Calculated properties

HfTiSiGe in Pmma
functional: WC
volume: 16.5 Å³/atom

10H-ZnS
functional: DFT-PBE
volume: 20.2 Å³/atom
experimental value: volume = 19.76 Å³/atom (10-layer polytype, diffraction)